Simulation summary

Measurements on unstrained ZrS3 (ZrSe3 type, P21/m) find a smallest direct gap of 2.57 eV (single crystal, E perpendicular to b, optical absorption). According to r2SCAN+D3(BJ), ZrS3 in P21/m (+2.25% uniaxial strain along [100], other dimensions held) has a theoretical minimum direct band gap of 1.528 eV.
According to DFT (r2SCAN), tetragonal CdHg4S5 in I-4 has a D_calc of 6.892 g cm⁻³, an avg. NN distance rNN of 2.555 Å, an a-axis lattice constant of 9.356 Å, a unit-cell parameter c of 5.918 Å and a mean distance between the sulfur site and the 4 closest atoms of 2.562 Å.
According to DFT (PBEsol), orthorhombic NiSi in Pmmn (+1.12% shear strain between [001] and [010]) has a density of states N(E) averaged over approximately EF ± 0.2 eV of 0.277 states/eV per atom, an average vF of 5.783 10⁵ m/s, a strain energy of 0.581 meV per atom and a shear stress τ of 1.477 GPa.
According to SevenNet-l3i5 (machine-learned potential), rhombohedral Al6GaSb3As4 in R3m has a lowest optical phonon frequency at Γ (imaginary shown as negative) of 29.79 cm^-1.
According to DFT (r2SCAN), hexagonal SrPd5 in P6/mmm has a heat of formation of -0.39 eV/atom.
At the DFT (r2SCAN) level, tetragonal GdCuOSe in P4/nmm (+1.5% uniaxial strain along [100]) shows a magnetization M of 1.75 μB/atom.
When GeS2 (I-42d) is measured, the volume is 22.88 Å³/atom (diffraction). According to r2SCAN+rVV10, CdI2-type GeS2 has a cell volume per atom of 19.7 Å³/atom.
At the vdW-DF2 level, trigonal Cs2PdF6 in P-3m1 shows a theoretical E_gap of 1.89 eV.
At the SevenNet-0 (machine-learned potential) level, Sr3Ga2O6 in I4/mmm (remark: without LO-TO splitting) shows a highest optical phonon frequency at Γ of 614 cm^-1.
At the DFT (LDA) level, cubic Au3TaSe4 in P-43m shows a heat of formation of -0.27 eV/atom.
According to DFT (PBEsol), rhombohedral La4Zr in R-3m (at 2 GPa) (remark: without LO-TO splitting) has a highest optical phonon frequency at Γ of 131 cm^-1.
At the HISS+SOC level, rhombohedral Cd2Zn2S3Te in R3m shows an average electron effective mass of 0.17 m₀.
According to DFT (LDA), monoclinic CaMgYWO6 in Cm has a density of states N(E) averaged over approximately EF ± 0.2 eV of 0.483 states/eV per atom.
According to DFT (r2SCAN), Ir4Cu3 in R3 (at 20 GPa) has a cell volume per atom of 12.4 Å³/atom.
At the hybrid DFT (HSE06) level, InAl4P5 in R3m shows a heat of formation of -0.64 eV/atom.
According to DFT (PBEsol), tetragonal Ba3Ti2S6 in I4/mmm (+0.5% biaxial strain in the (001) plane) has a cell volume per atom of 24.7 Å³/atom.